Calculated properties

- Co4PtAl5 [P4/mmm]: MACE-MPA-0 (machine-learned potential) V/N 12 Å³/atom
- L10 FePt [P4/mmm]: PBEsol V/N 13 Å³/atom; vs experiment: volume = 13.80 Å³/atom (diffraction)
- Nb-Mo-Pd compound Nb6MoPd [I4/mmm]: MACE-MPA-0 (machine-learned potential) V/N 17 Å³/atom
- calcium squarate (CaC4O4) [I4_1/amd], -0.8% uniaxial strain along [100]: PBEsol V/N 13 Å³/atom
- PbCd2Se3 [P3m1]: PBEsol V/N 31 Å³/atom
- Cd-Sc-Zr compound CdSc2Zr [P4/mmm], +1.5% biaxial strain in the (001) plane: r2SCAN V/N 23 Å³/atom
- Ir-Co compound Ir7Co [I4/mmm]: LDA V/N 13 Å³/atom
- Pb2RuTaO6 (lead ruthenium tantalum oxide) [P4/mmm], +2% biaxial strain in the (110) plane: PBEsol V/N 13 Å³/atom
- GdPdAl [Pnma]: PBEsol V/N 20 Å³/atom
- LaMn2SiN [Cmcm]: r2SCAN V/N 16 Å³/atom
- Cd2STe [R3m], R3m order with 38% unlike pairs: HSE06 V/N 30 Å³/atom
- TlPdF3 (thallium palladium fluoride) [Pm-3m]: MACE-MPA-0 (machine-learned potential) V/N 16 Å³/atom
- Gd3Se2F4 [I4/mmm]: r2SCAN V/N 18 Å³/atom
- Zr-Ti-V compound ZrTi2V6 [C2/m]: r2SCAN (remark: doubtful: the cell may not be fully relaxed) V/N 15 Å³/atom
- zinc blende indium(III) nitride: HSEsol V/N 15 Å³/atom; vs experiment: InN (P63mc): volume = 15.39 Å³/atom (diffraction)
- La3CeCu2O8 (lanthanum cerium copper oxide) [Amm2], at 2 GPa: BEEF-vdW V/N 14 Å³/atom
- tin(IV) selenide (SnSe2) [R-3m], +3% uniaxial strain along [11-20]: r²SCAN+D3(BJ) V/N 27 Å³/atom; vs experiment: unstrained SnSe2 (P-3m1): volume = 25.74 Å³/atom (diffraction)
- Be2Zn2STe3 [Pmm2], at 1 GPa: r2SCAN V/N 23 Å³/atom
- CdHgZn2Te4 (cadmium mercury zinc telluride) [Pm]: PBEsol V/N 31 Å³/atom
- Sn5C4O [R-3m]: r2SCAN V/N 14 Å³/atom
- praseodymium sesquioxide (Pr2O3) [P-3m1], -3.6% biaxial strain in the (11-20) plane: PBEsol V/N 14 Å³/atom; vs experiment: unstrained Pr2O3 (P321): volume = 15.40 Å³/atom (diffraction)
- TiGeSe [P4/nmm]: r2SCAN V/N 17 Å³/atom
- ferrous fluoride (FeF2) [I4/mmm]: PBEsol V/N 11 Å³/atom; vs experiment: FeF2 (P42/mnm): volume = 12.17 Å³/atom (diffraction)
- Mo2RuNiSi2 (molybdenum ruthenium nickel silicide) [R3m]: MACE-MPA-0 (machine-learned potential) V/N 16 Å³/atom